compound & symmetry & case & lab value & method & remark & result \\
\hline
niobium germanium carbide MAX phase & - & - & density = 7.7 g/cm³ (theoretical density from lattice parameters), a = 3.232, c = 12.591 Å (293 K, powder XRD) & DFT (r2SCAN) & - & density 7.818 g/cm³; mean distance to the nearest neighbour 2.338 Å; lattice constant a 3.261 Å; lattice constant c 12.47 Å; mean distance from the Ge site to its 12 nearest neighbours 2.989 Å \\
La2PbSnO6 & R-3 & - & - & DFT (r2SCAN) & - & hole mass (harmonic mean over directions) 1.688 m_e \\
Sn5Pb3Si2 & Cm & - & - & PET-MAD-S 1.6 (machine-learned potential) & - & lowest optical phonon at the zone centre (negative if imaginary) 16.70 cm⁻¹ \\
ordered ZnSe0.5Te0.5 & P3m1 & at 0.5 GPa & ZnSe0.5Te0.5 (alloy, F-43m) at ambient pressure: band gap = 2.3 eV & DFT (r2SCAN) & - & calculated smallest direct gap 1.050 eV \\
SrCdCu4O6 & Pmm2 & - & - & PBEsol+DMFT & - & largest lasting moment of a d shell in the paramagnet 0.817 μB; largest instantaneous moment of a d shell 0.928 μB \\
Hf4Ti4BiAsSb2 & Amm2 & - & - & DFT (r2SCAN) & doubtful: the cell and its end members may not have kept one structure & energy of mixing from Hf2Ti2BiSb and Hf2Ti2AsSb in the I4mm structure 27.21 meV/atom \\
B2 TiCo & - & under biaxial strain of +1% in the (110) plane & unstrained TiCo (Pm-3m): band gap = 0 eV (a metal, no gap) & r²SCAN+SOC & - & calculated band gap 0.0 eV \\
Mg2LaYPd2Si4 & C222 & - & - & WC & doubtful: it includes the strain energy of another functional's geometry & formation energy -0.8 eV/atom \\
Zr2VB4 & Immm & under biaxial strain of +1.2% in the (001) plane & - & r²SCAN+rVV10 & - & volume 11 Å³/atom \\
AlB6N4P3 & R3m & - & - & DFT (PBEsol) & - & volume 9 Å³/atom \\
LiYS2 & I41/amd & - & - & DFT (r2SCAN) & - & lattice constant a 5.430 Å; lattice constant c 11.18 Å; density 3.222 g/cm³; mean distance to the nearest neighbour 2.716 Å; shortest distance from Li to its first shell of neighbours 2.716 Å; longest distance from Li to its first shell of neighbours 2.867 Å \\
CuAlSn2O6 & R3 & at 4 GPa & - & DFT (PBEsol) & - & volume 11 Å³/atom \\
Mn2RhB2 & Cmmm & - & - & mBEEF & - & volume 10 Å³/atom \\
CoNi2Fe3 & C2/m & - & - & DFT-LDA & - & magnetic moment 1.5 μB/atom \\
Sc4AsP2Bi & P2/m & - & - & PET-MAD-S 1.6 (machine-learned potential) & - & elastic Debye temperature 390.8 K \\
Ta2Pd & P4/nmm & - & - & PET-MAD-S 1.6 (machine-learned potential) & - & formation energy -0.2 eV/atom \\
ordered Mg0.25Zn0.75O & Amm2 & - & - & PBEsol on HSE06 bands+SOC & - & electron mobility at 300 K (mean over directions) 282.8 cm²/(V s) \\
Na2AgAuTe2 & P-6m2 & - & - & DFT-LDA & - & lowest optical phonon at the zone centre (negative if imaginary) -61.59 cm⁻¹ \\
Na2AsH & I4mm & - & - & DFT (PBEsol) & - & hole mass (harmonic mean over directions) 0.325 m_e; shear modulus (Hill average) 10.73 GPa; Young's modulus (Hill average) 27.33 GPa; elastic constant C11 46.59 GPa; elastic constant C12 7.67 GPa \\
InAl3As2Sb2 & R3m & - & - & hybrid DFT (HSE06) & - & volume 27 Å³/atom \\
PbS2 & R-3m & on the lattice of SnS2 & - & r²SCAN+D3(BJ) & - & lowest optical phonon at the zone centre (negative if imaginary) 19.51 cm⁻¹ \\
MgInGaTe4 & I-4 & - & - & PET-OMat-S (machine-learned potential) & - & lowest optical phonon at the zone centre (negative if imaginary) 51.51 cm⁻¹ \\
AlB4N5 & I-4m2 & - & - & PET-MAD-S 1.6 (machine-learned potential) & without LO-TO splitting & highest zone-center phonon 1194 cm-1 \\
wurtzite boron monophosphide & - & uniaxial ε_[11-20] = +1.6%, ε⊥ = 0 & unstrained BP (zinc blende, F-43m): highest zone-centre phonon = 794 cm⁻¹ (300 K, Raman scattering) & GFN1-xTB (tight binding) & without LO-TO splitting & highest zone-center phonon 778 cm-1 \\
Rb2NaLiSe2 & P-4m2 & - & - & DFT-LDA & - & formation energy -1.2 eV/atom \\
Si2CN4 & Aea2 & - & - & PET-MAD-S 1.6 (machine-learned potential) & - & volume 13 Å³/atom \\
SrAuP & P-6m2 & - & - & MS2 & - & volume 23 Å³/atom \\
Sr2ZnO2Br2 & C2/m & - & - & DFT (PBEsol) & - & volume 21 Å³/atom \\
TaMo3 & P4/nmm & - & - & N12 & - & density of states within about 0.2 eV of the Fermi level 0.439 states/eV per atom \\
LuIr & P63/mmc & -1.2% uniaxial strain along [0001] & unstrained LuIr (Pm-3m): volume = 18.50 Å³/atom (diffraction) & r²SCAN+D3(BJ)+SOC & - & volume 21 Å³/atom \\
NiB & Cmcm & - & - & DFT-LDA & - & density of states within about 0.2 eV of the Fermi level 0.275 states/eV per atom; mean Fermi velocity 4.654 10⁵ m/s \\
tantalum monophosphide & I41md & - & - & DFT-LDA & - & volume 15 Å³/atom \\